Task: estimate the LDA result for dhcp copper (uniaxial strain ε = +1.5% along [11-20]) (remark: without LO-TO splitting).
Answer: highest zone-center phonon frequency 275 cm⁻¹

Q: What does PBEsol give for SrCdZnAs2 [P3m1] (+1% biaxial strain in the (0001) plane) (remark: without LO-TO splitting)?
A: The highest zone-center phonon frequency is 185 cm⁻¹.

When GaSb (F-43m) is measured, the highest zone-centre phonon is 226 cm⁻¹ (by Raman scattering, on a bulk sample).
Task: estimate the PBEsol result for GaSb [P4/mmm] (on the lattice of AlSb) (remark: without LO-TO splitting).
Answer: highest zone-center phonon frequency 122 cm⁻¹

Q: What does SevenNet-0 (machine-learned potential) give for monoclinic MgPbGe2N4 [Cm] (remark: without LO-TO splitting)?
A: The highest zone-center phonon frequency is 716 cm⁻¹.

Q: What does PBEsol give for GaAl2P3 [Imm2] (on the lattice of GaAl2As3) (remark: without LO-TO splitting)?
A: The highest zone-center phonon frequency is 376 cm⁻¹.

As measured, Ge0.25Si0.75 (diamond-type random alloy, Fd-3m) has a highest zone-centre phonon of 502 cm⁻¹ (film, 300 K, Raman scattering).
Task: estimate the Tersoff (force field) result for trigonal ordered Ge0.25Si0.75 [P3m1] (biaxially strained by -1.5% in the (0001) plane) (remark: without LO-TO splitting).
Answer: highest zone-center phonon frequency 536 cm⁻¹

Measurements on unstrained Si (Fd-3m) find a highest zone-centre phonon of 520.9 cm⁻¹ (Raman).
Task: estimate the SCAN result for beta-tin silicon [I41/amd] (uniaxial strain ε = +4.5% along [110]) (remark: without LO-TO splitting).
Answer: highest zone-center phonon frequency 310 cm⁻¹

Q: What does PET-MAD-S 1.6 (machine-learned potential) give for rhombohedral ordered Ga0.5Al0.5As0.5Sb0.5 [R3m] (remark: without LO-TO splitting)?
A: The highest zone-center phonon frequency is 329 cm⁻¹.

Q: What does SevenNet-l3i5 (machine-learned potential) give for tetragonal ordered Hf0.5Zr0.5NbO4 [P422] (remark: without LO-TO splitting)?
A: The highest zone-center phonon frequency is 639 cm⁻¹.

Q: What does r2SCAN give for A15 V3Si [Pm-3n] (+1% biaxial strain in the (111) plane) (remark: without LO-TO splitting)?
A: The highest zone-center phonon frequency is 350 cm⁻¹.

Q: What does PBE give for SnP3 [R-3m] (+3% uniaxial strain along [0001]) (remark: without LO-TO splitting)?
A: The highest zone-center phonon frequency is 397 cm⁻¹.

Task: estimate the MACE-MPA-0 (machine-learned potential) result for trigonal Cu2GaScO4 [P-3m1] (remark: without LO-TO splitting).
Answer: highest zone-center phonon frequency 680 cm⁻¹